At the r2SCAN level, BeSTeZn (No. 160) shows a calculated band gap of 1.32 eV. At the PBE0@PBE level, SnGeSSe (P21/m) shows a calculated band gap of 1.60 eV. At the PBE0@PBE level, AlAs4In5P2 (No. 25) shows a calculated band gap of 1.58 eV. According to r2SCAN, Si4TiV (No. 13) has a calculated band gap of 0.00 eV. According to GW (G0W0 from PBE), ScAl3N4 (P-43m) has a calculated band gap of 4.41 eV. At the HSE06@PBE level, an ultrathin sheet of In2SSe (No. 160) (2L) shows a calculated band gap of 1.80 eV. According to HSE06+D3(BJ), AgAuBi2Sr2 (No. 187) has a calculated band gap of 0.00 eV. According to r2SCAN+rVV10, an ultrathin sheet of HfI2N2Zr (No. 160) (3L) has a calculated band gap of 0.91 eV. At the LDA level, the (001) surface of rock-salt MgSe (Fm-3m) (8.2 Å film) shows a calculated band gap of 1.71 eV. As measured, bulk MgSe (zinc blende, F-43m) has a band gap of 4.05 eV (300 K). According to RPBE, the (010) surface of Ge3SSeTe (Cm) (8.0 Å film) has a calculated band gap of 0.99 eV. At the LDA level, an ultrathin sheet of BP (No. 194) (2L) shows a calculated band gap of 0.27 eV. Experiment gives bulk BP (F-43m) a band gap of 2.0 eV (300 K). At the HSE06 level, a sheet of Bi2Sb4Se6Te3 shows a calculated band gap of 1.12 eV. At the r2SCAN+rVV10 level, a sheet of 3R-WS2 (R3m) (1 layer) shows a calculated band gap of 2.06 eV. When WS2 (R3m) is measured, the optical gap is 2.02 eV (film, 1 layer, photoluminescence band centre). According to LDA, AlGaO3 (No. 8) has a calculated band gap of 3.19 eV. Experimentally, AlGaO3 (alloy, R-3c) has a band gap of 6.45 eV (film, XPS energy-loss onset). At the HSEsol level, Mg2SSe (No. 156) shows a calculated band gap of 3.53 eV. According to HSE06, Cl3CsSr (No. 63) has a calculated band gap of 6.57 eV. At the r2SCANh level, GeMgO3 ilmenite shows a calculated band gap of 5.24 eV. When GeMgO3 (Pbca) is measured, the optical gap is 5.68 eV (polycrystal, 295 K, diffuse reflectance). According to LAK, the (10-10) surface of wurtzite InAs (P63mc) (14.9 Å film) has a calculated band gap of 0.99 eV. As measured, InAs (wurtzite, P63mc) has a band gap of 0.48 eV (nanostructure, 10 K, polarized photocurrent spectroscopy). According to r2SCAN, the (001) MnP-type NiSi surface (8.4 Å thick) has a calculated band gap of 0.00 eV. Experiment gives bulk NiSi (Pnma) a band gap of 0 eV (metallic, no gap). According to PBEsol, the (001) GeSiSn surface (No. 12) (H-passivated thin film, t = 16.0 Å) has a calculated band gap of 0.55 eV. According to LDA, GaS3Sb3SeTe2 (No. 8) has a calculated band gap of 0.33 eV. At the HSE06@PBE level, GeC2O6 (C222) shows a calculated band gap of 6.44 eV. At the PBE level, a (001) slab of Si2Ta (roughly 9 angstroms thick) shows a calculated band gap of 0.00 eV. According to PBEsol, the (11-20) surface of B2NP (R3m) (5.8 Å film) has a calculated band gap of 1.09 eV.